DFT results

crystal, symmetry, case, functional, V/N [Å³/atom], measured
spinel GeFe2O4, -, -, PBEsol, 10, volume 10.63 Å³/atom (diffraction)
LaBiAl2O6, R32, +1% biaxial strain in the (0001) plane, MACE-MPA-0 (machine-learned potential), 11, -
intermetallic VFeCoZn, No. 215, -, PBE, 12, -
intermetallic Li2InV, No. 194, under 2 GPa, PBEsol, 18, -